r2SCAN predicts that PaCo$_2$Ga$_2$ in I4/mmm has an E$_f$ of -0.27 eV per atom.
LDA predicts that Li$_2$BeH$_4$ in R$\bar{3}$ (compare: structure) has a V$_0$ (LDA) of 12.25 A^3/atom and a LDA formation energy of -0.348 eV per atom. In experiments on Li2BeH4 (P21/c), the volume is 8.76 Å³/atom (293 K, diffraction).